r2SCAN meta-GGA gives La2O3 (P6/mmm) (+2% biaxial strain in the (0001) plane) a calculated band gap of 2.04 eV. In the lab, unstrained La2O3 (P-3m1) shows a band gap of 5.4 eV (single crystal, optical absorption edge).
DFT (PBEsol) gives an atomically thin sheet of Ga2In4Se5S (biaxial strain ε∥ = +0.75%) an energy relative to the unstrained cell of 0.761 meV/atom and a mean in-plane stress, positive in tension of 0.564 N/m.
DFT-LDA predicts that YCd4PO4 (P4/mmm) (+2.4% biaxial strain in the (001) plane) has an energy relative to the unstrained cell of 13.01 meV/atom and a mean in-plane stress, positive in tension of 5.312 GPa.
r2SCAN meta-GGA gives Pd6CoMn (P4/mmm, tetragonal) a net moment of 1.03 μB per atom.
r2SCAN meta-GGA gives calcium hafnium sulfide (CaHfS3) (P3m1, trigonal) a mean electron mass of 0.95 electron masses.
DFT (PBEsol) gives Li2F (P-3m1, trigonal) a volume of 11.8 Å³ per atom.
DFT (PBE) predicts that Zn2NiPd (P4/mmm, tetragonal) (uniaxially strained by +0.8% along [110]) has a density of states within about 0.2 eV of the Fermi level of 0.401 states/eV per atom, a mean Fermi velocity of 5.976 10⁵ m/s, an energy relative to the unstrained cell of 0.308 meV/atom and a uniaxial stress, positive in tension of 1.177 GPa.
PET-MAD-S 1.6 (machine-learned potential) gives AlAuSe2 (P3m1, trigonal) an elastic constant C11 of 57.22 GPa, an elastic constant C12 of 43.64 GPa, an elastic constant C13 of -3.52 GPa, an elastic constant C33 of 57.95 GPa and an elastic constant C44 of 0.03 GPa.
PBE+U predicts that LiMg2Mn3O8 (R3m) has a net moment of 0.71 μB per atom.
DFT (PBEsol) predicts that fluorite-type cobalt disilicide (biaxially strained by -3% in the (001) plane) has a density of states within about 0.2 eV of the Fermi level of 0.342 states/eV per atom, a mean Fermi velocity of 7.290 10⁵ m/s, an energy relative to the unstrained cell of 17.02 meV/atom and a mean in-plane stress, positive in tension of -7.035 GPa.
DFT (PBE) predicts that copper silver sulfide (AgCuS) (Cmcm, orthorhombic) (biaxially strained by -1.2% in the (010) plane) has a lowest optical phonon at the zone centre (negative if imaginary) of 39.05 cm⁻¹.
PET-MAD-S 1.6 (machine-learned potential) gives a sheet of TaSe2 (-2% uniaxial strain in its plane, at right angles to a shortest lattice vector) an energy relative to the unstrained cell of 2.901 meV/atom and a uniaxial stress, positive in tension of -1.361 N/m.